Computed values

formula & symmetry & system & method & remark & result & expt. \\
\hline
Sc3GaSi & Pm-3m & - & PET-OMAD-S (machine-learned potential) & without LO-TO splitting & top optical phonon 487 cm-1 & - \\
Ga4Se3S & P-6m2 & - & PBE+D3 & - & calculated smallest direct gap 0.769 eV & - \\
Bi3Sb3Se4S2 & P3m1 & at 4.5 GPa & rev-vdW-DF2 & - & density of states within about 0.4 eV of the Fermi level 0.177 states/eV per atom & - \\
SiO2 & Cmcm & +1% biaxial strain in the (100) plane & Tersoff (force field) & - & volume 19.8 Å³/atom & unstrained SiO2 (P3121): volume = 12.58 Å³/atom (diffraction) \\
calcium metastannate & Pm-3m & fixed SrSnO3 cell & DFT-PBE & - & bulk modulus 126 GPa & CaSnO3 (GdFeO3-type perovskite, Pnma): bulk modulus = 163 GPa (isothermal, from high-pressure compression) \\
YScSi2O7 & C2 & +1.2% equibiaxial strain in (001) & HSE03 & - & calculated band gap 6.29 eV & - \\
cubic perovskite BaGeO3 & Pm-3m & - & DFT-PBEsol & - & volume 12.0 Å³/atom & - \\
IrCuHg2 & P4/mmm & - & BLYP & - & density of states within about 0.2 eV of the Fermi level 0.421 states/eV per atom; mean Fermi velocity 6.426 10⁵ m/s & - \\
In5P4As & R3m & - & rSCAN & - & calculated band gap 0.49 eV & - \\
Mo2W3N5 & P-6m2 & - & rSCAN & - & density of states within about 0.2 eV of the Fermi level 0.553 states/eV per atom & - \\
BaSrZr2O6 & Amm2 & +3% equibiaxial strain in (001) & DFT-PBEsol & - & volume 15.0 Å³/atom & - \\
Ga2AlN3 & R3 & - & DFT-PBE & - & lattice constant a 5.520 Å; lattice constant c 15.53 Å; density 5.067 g/cm³; mean distance to the nearest neighbour 1.930 Å & - \\
magnesium monoxide & F-43m & - & DFT-r2SCAN & - & energy of formation -2.82 eV/atom & MgO (Fm-3m): formation enthalpy = -601.6 kJ/mol (298 K, microcrystal) \\
SnSiO4 & P2 & - & rigid-ion Morse (force field) & without LO-TO splitting & top optical phonon 995 cm-1 & - \\
Ba2ZrTiO6 & Fm-3m & - & DFT-PBE & - & energy of formation -3.19 eV/atom & - \\
NaLiTa2O6 & Cmmm & - & DFT-PBEsol & - & energy of formation -2.71 eV/atom & - \\
HfZr2TiO8 & I-42m & +1.6% axial strain in the [001] direction & DFT-PBE & - & hole mass (harmonic mean over directions) 1.719 m_e; energy relative to the unstrained cell 2.012 meV/atom; uniaxial stress, positive in tension 3.687 GPa & - \\
In2Al2NAs3 & R3m & - & PET-OMAD-S (machine-learned potential) & - & volume 21.9 Å³/atom & - \\
In2SeS & P-3m1 & - & DFT (LDA) & - & mean electron mass 0.07 m_e & - \\
Hg3SeTe2 & P3m1 & fixed Cd3SeTe2 cell & DFT-r2SCAN & - & mean distance to the nearest neighbour 2.752 Å; mean distance from the Hg site to its 4 nearest neighbours 2.782 Å & - \\
PdPtAsI & - & sheet & DFT-PBEsol & doubtful & work function 4.83 eV & - \\
CsSrF3 & Pm-3m & - & WC & - & mean electron mass 0.45 m_e & - \\
ReMo3S5Te3 & P3m1 & - & DFT-PBE & - & density of states within about 0.4 eV of the Fermi level 0.258 states/eV per atom & - \\
TaVN2 & P-6m2 & at a pressure of 6 GPa & DFT-r2SCAN & - & lattice constant a 2.840 Å; lattice constant c 5.499 Å; density 11.24 g/cm³; mean distance to the nearest neighbour 2.115 Å & - \\
wurtzite zinc monoxide & - & uniaxial [11-20] strain of +1.5%, laterally clamped & DFT-PBEsol & - & calculated smallest direct gap 0.675 eV & unstrained ZnO (wurtzite, P63mc): band gap = 3.2 eV \\
Li2Be2CS & P4mm & - & PET-OMAD-S (machine-learned potential) & doubtful: it includes the strain energy of another functional's geometry & energy of formation -0.45 eV/atom & - \\
TaNbO4 & Pmmm & +1% axial strain in the [010] direction & DFT-r2SCAN & - & lattice constant a 2.868 Å; lattice constant b 7.072 Å; lattice constant c 7.012 Å; density 7.889 g/cm³; mean distance to the nearest neighbour 2.011 Å; shortest distance from Nb to its first shell of neighbours 2.011 Å & - \\
AlCu & P21/m & -2% equibiaxial strain in (010) & DFT-PBEsol & - & longest distance from Al to its first shell of neighbours 2.905 Å; strain normal to the (010) plane 1.531 % & - \\
Ga3Al3NAs5 & Pm & +1.2% axial strain in the [001] direction & GFN1-xTB (tight binding) & - & energy relative to the unstrained cell 0.825 meV/atom; uniaxial stress, positive in tension 1.059 GPa & - \\
CuInSn & I4mm & - & DFT-r2SCAN & - & energy of formation 0.16 eV/atom & - \\
Ba2CuWO6 & Fm-3m & +3.6% shear strain between [110] and [001] & DFT (LDA) & - & net moment 0.00 μB/atom & - \\
CdTiAs2 & R3m & - & PW91 & doubtful: it includes the strain energy of another functional's geometry & energy of formation -0.19 eV/atom & - \\